DFT results

elpasolite cesium lithium lanthanum chloride (No. 225) (P = 1.5 GPa) was studied in DFT-PBE, where its theoretical min. direct gap equals 4.618 eV.

Within rigid-ion Morse (force field), MgO (Fm-3m) (+1.6% biaxial strain in the (111) plane, other dimensions held) is found to have a strain energy of 5.926 meV/atom and a ⟨σ∥⟩ (tension positive) of 5.994 GPa.

Within PET-OMAD-S+D3(BJ) (machine-learned potential), In4Al2B2Sb3As5 (No. 5) is found to have a minimum optical phonon frequency ω_min at the Γ point (imaginary modes negative) of 39.75 1/cm.

PbSiP2 (No. 160) was studied in GLLB-SC (remark: doubtful), where its hole effective mass (harmonic mean over directions) equals 0.480 m₀.

Within LDA (VWN), Ti2NbPt (No. 225) is found to have an average DOS within approximately ±0.2 eV of the Fermi level of 0.958 states/eV per atom and an average vF of 2.848 10⁵ m/s.

cubic perovskite barium metatitanate was studied in DFT (r2SCAN), where its minimum optical phonon frequency ω_min at the Γ point (imaginary modes negative) equals -227.2 1/cm.

ordered CsGeCl1.5Br1.5 (No. 115) (P = 2 GPa) was studied in DFT-PBE, where its a-axis length equals 5.367 angstrom, its c equals 10.70 angstrom, its mass per unit volume equals 4.079 g/cc, its avg. NN distance rNN equals 2.881 angstrom, its minimum first-shell distance around Cs equals 3.735 angstrom and its maximum first-shell bond length around cesium equals 3.844 angstrom.

Within DFT (LDA), body-centered cubic titanium is found to have an average DOS within approximately ±0.2 eV of the Fermi level of 2.002 states/eV per atom and an average vF of 3.276 10⁵ m/s.

Within DFT (r2SCAN), Na3AlP2 (No. 15) (-1.5% biaxial strain parallel to (001)) is found to have a me* of 0.50 m₀.

2H-tungsten(IV) selenide (+3% biaxial strain parallel to (0001)) was studied in GFN1-xTB (tight binding), where its theoretical min. direct gap equals 1.566 eV. As measured, unstrained WSe2 (P63/mmc) has a smallest direct gap of 1.69 eV (0 K, reflectance of the A exciton).

Fe3Ni4Hg (No. 47) (+1.6% biaxial strain parallel to (001)) was studied in DFT-PBE, where its average DOS within approximately ±0.2 eV of the Fermi level equals 0.806 states/eV per atom, its spin polarisation near the Fermi level equals -56.36 %, its largest local magnetic moment (spin contribution) equals 2.809 Bohr magnetons, its strain energy equals 2.939 meV/atom and its ⟨σ∥⟩ (tension positive) equals 2.434 GPa.

Within DFT-PBEsol, a sheet of GaAsP2 is found to have a theoretical electronic band gap of 0.3 eV.

manganese diboride (MnB2) (No. 191) (+1.5% biaxial strain parallel to (0001)) was studied in SevenNet-l3i5 (machine-learned potential), where its strain energy equals 3.972 meV/atom and its ⟨σ∥⟩ (tension positive) equals 5.558 GPa.

Within DFT-PBE, lead(II) zirconate (PbZrO3) (No. 62) (+3% strain applied along the [010] axis) is found to have a me* of 0.40 m₀.

Fe6Co2PtNi3 (Pm) was studied in DFT-PBEsol, where its average DOS within approximately ±0.4 eV of the Fermi level equals 0.968 states/eV per atom, its spin polarisation near the Fermi level equals -43.18 % and its largest local magnetic moment (spin contribution) equals 2.708 Bohr magnetons.

Within DFT-PBEsol, D022 TaPd3 (No. 139) is found to have a ρλ figure of merit for basal-plane transport of 13.95 10⁻¹⁶ Ω m² and an out-of-plane (c-axis) ρλ product of 16.86 10⁻¹⁶ Ω m².

trizinc diphosphide (Zn3P2) (No. 224) was studied in DFT (r2SCAN), where its volume equals 18 Å3/atom. Measurements on Zn3P2 (P42/nmc) find a volume of 18.59 Å³/atom (diffraction).

Within PBE+D3(BJ), TiSTe (No. 160) (P = 2 GPa) is found to have an average DOS within approximately ±0.2 eV of the Fermi level of 0.580 states/eV per atom and an average vF of 1.704 10⁵ m/s.

Within DFT (LDA), Mn2PCl (P3m1) is found to have a magnetization M of 0.0 Bohr magnetons per atom.

wurtzite indium monoantimonide (-2% biaxial strain parallel to (0001)) was studied in DFT (r2SCAN), where its minimum optical phonon frequency ω_min at the Γ point (imaginary modes negative) equals 30.05 1/cm.

SiTeO4 (No. 65) was studied in SevenNet-l3i5 (machine-learned potential), where its minimum optical phonon frequency ω_min at the Γ point (imaginary modes negative) equals 96.30 1/cm.

Within DFT-PBEsol, Fe4CoPtNi4 (No. 6) (+4.5% biaxial strain parallel to (001)) is found to have an average DOS within approximately ±0.2 eV of the Fermi level of 0.992 states/eV per atom, a spin polarisation near the Fermi level of -62.62 % and a largest local magnetic moment (spin contribution) of 2.852 Bohr magnetons.

Within rev-vdW-DF2, ordered Ge0.875Si0.125C (No. 156) (+1.6% biaxial strain parallel to (0001)) is found to have a lattice strain Δd/d0 of the (0001) planes of -0.882 %.

Sr2HfGeO6 (No. 225) was studied in WC, where its me* equals 0.36 m₀.